Calculated properties

* Sc$_3$CdIr$_4$Rh$_4$Al$_4$ (P$\bar{4}$3m): SOGGA (remark: doubtful) near-Fermi-level density of states (DOS, window half-width ≈ 0.4 eV) 0.200 states/eV per atom
* CoP$_2$O$_6$ (cobalt(II) metaphosphate) (P$\bar{3}$1m): RPA@r²SCAN (remark: not the ground state) formation enthalpy -1.94 eV atom⁻¹
* Pt$_8$Cd (I4/mmm): v2-sregTM near-Fermi-level density of states (DOS, window half-width ≈ 0.2 eV) 1.038 states/eV per atom
* MgHfN$_2$ (P3m1), -1.5% biaxial strain in the (11-20) plane: DFT-r2SCAN calculated minimum direct band gap 3.702 eV
* ilmenite zinc tin trioxide: r²SCAN0 calculated minimum direct band gap 4.610 eV [measured: band gap = 3.7 eV (powder, optical absorption)]
* Mn$_3$HgS$_2$Se$_2$ (R3m): DFT (LDA) (remark: doubtful: it includes the strain energy of another functional's geometry) formation enthalpy -0.08 eV atom⁻¹
* ScNi$_5$In$_2$ (I4/mmm): DFT-PBEsol near-Fermi-level density of states (DOS, window half-width ≈ 0.2 eV) 0.637 states/eV per atom
* Ta2W3 (R-3m), -4.5% uniaxial strain along [0001]: LAK calculated bandgap energy 0.00 eV
* ZrTiPd$_2$Si$_2$ (P$\bar{4}$m2): vdW-DF-cx harmonic average of the effective mass of holes over crystal directions 0.759 mₑ
* C4H20Cl6Ir2O6 (P-1), at 4 GPa: HSE06+D3 longest Ir–neighbour distance in the first coordination sphere 2.608 Å, relative volume variation -13.99 %
* Pt2Ni3Al5 (P2/m), -2.4% uniaxial strain along [001]: DFT-r2SCAN longest Pt–neighbour distance in the first coordination sphere 3.070 Å, average Poisson strain 1.085 %
* SrBi$_2$TiO$_6$ (R3): SevenNet-0 (machine-learned potential) volume per atom 15.4 Å^3/atom